DFT-HSE06 gives a neutral N vacancy (next to 1 Ge, 2 Si and 1 Zr) in ZrGe2Si3N8 (Imm2) (28-atom cell) a calculated largest energy gap near the Fermi level of 1.095 eV and a calculated occupied-unoccupied gap of 0.000 eV.
HISS gives Ir at the Zn position (Ir_Zn) in hexagonal zinc monosulfide (1-in-18 replacement) a calculated largest energy gap near the Fermi level of 2.598 eV, a calculated occupied-unoccupied gap of 2.598 eV, a total magnetization of the cell of 3 μB and a highest spin magnetic moment among all atomic sites of 1.796 μB. In the lab, undoped ZnS (2H, P63mc) shows a band gap of 3.91 eV (2 K, gap at Gamma).
DFT-HSE06 gives an ultrathin sheet of CuC4N2H4Cl2 a calculated largest energy gap near the Fermi level of 3.093 eV, a calculated occupied-unoccupied gap of 3.093 eV and a highest spin magnetic moment among all atomic sites of 0.687 μB.
GW (G0W0 from r2SCAN) gives Au at the vanadium position (Au_V) in scheelite-type yttrium vanadate (No. 88) (1-in-4 replacement) (remark: doubtful) a calculated largest energy gap near the Fermi level of 1.182 eV. Experimentally, YVO4 (I41/amd) has an optical gap of 3.78 eV (at an unstated temperature, by optical absorption, on a single crystal).
DFT-HSE06 predicts that Br at the S position (Br_S) (next to 1 Ag, 2 Y and 1 Zr) in AgS4YZr (No. 74) (1-in-16 replacement) has a calculated largest energy gap near the Fermi level of 1.469 eV and a calculated occupied-unoccupied gap of 0.000 eV.
DFT-r2SCAN predicts that In at the Mn position (In_Mn) in MnSe4Y2 (No. 141) (1-in-4 replacement) (remark: doubtful: the moment doesn't fit the electron count, so bands are partly filled on this k-mesh) has a calculated largest energy gap near the Fermi level of 0.609 eV and a calculated occupied-unoccupied gap of 0.000 eV.
DFT-HSE06 gives As at the Se position (As_Se) in AgAlSe4Zn2 (No. 121) (1-in-16 replacement) a calculated largest energy gap near the Fermi level of 1.632 eV and a calculated occupied-unoccupied gap of 0.000 eV.
DFT-HSE06 predicts that CdSe6Zn5 (No. 8) has a calculated largest energy gap near the Fermi level of 2.186 eV and a calculated occupied-unoccupied gap of 2.186 eV. When CdSe6Zn5 (alloy, F-43m) is measured, the band gap is 2.43 eV (295 K, free-exciton photoluminescence).